| Compound | Symmetry | System | Functional | Remark | Atomic volume [Å³ per atom] | observed |
|---|---|---|---|---|---|---|
| GeSi3 | P2/m | -1.5% biaxial strain in the (010) plane | r2SCAN+rVV10 | - | 20.1 | - |
| B4As3P | Cm | - | PET-OMAD-S (machine-learned potential) | - | 13.1 | - |
| zinc telluride (ZnTe) | P6422 | +2.25% uniaxial strain along [0001] | Stillinger-Weber (force field) | doubtful: it relaxed to a cell whose proportions differ from the given one's by over 8% | 26.5 | unstrained ZnTe (F-43m): volume = 28.08 Å³/atom (diffraction) |
| Li4PbSb2 | R-3m | - | DFT-PBEsol | - | 22.0 | - |
| Zr2NbTaN4 | Pmm2 | - | PET-OMat-S (machine-learned potential) | - | 11.5 | - |
| Ag3Pt4Zn | I4/mmm | - | r2SCAN+D3(BJ)-ATM | - | 15.6 | - |
| BaIn2Se4 | I422 | - | DFT-PBEsol | - | 30.3 | - |
| LiCu3TiTe4 | P-43m | +4.5% biaxial strain in the (111) plane | DFT-HSE06 | - | 26.7 | - |
| K2Pd3Se4 | Fmmm | - | DFT-HSE06 | - | 26.6 | - |
| chalcopyrite copper gallium diselenide | - | at 2 GPa | DFT-r2SCAN | - | 21.3 | CuGaSe2 (I-42d) at ambient pressure: volume = 21.76 Å³/atom (293 K, diffraction) |
| B1 magnesium telluride | - | +4.5% biaxial strain in the (111) plane | LAK | - | 28.9 | unstrained MgTe (P63mc): volume = 33.00 Å³/atom (diffraction) |
| Cd2Hg2ZnTe5 | Cm | - | revPBE0 | - | 34.6 | - |
| BaPd2Sn2 | C2/m | +0.8% uniaxial strain along [100] | DFT-PBEsol | - | 24.5 | - |
| WIrRh2 | Cmcm | - | DFT-r2SCAN | - | 14.2 | - |
| magnesium oxide (MgO) | P42/mnm | -1% uniaxial strain along [110] | DFT-r2SCAN | - | 12.2 | unstrained MgO (Fm-3m): volume = 9.34 Å³/atom (diffraction) |
| NbWRu6Si4 | I4/mmm | +1% uniaxial strain along [001] | DFT-r2SCAN | - | 13.3 | - |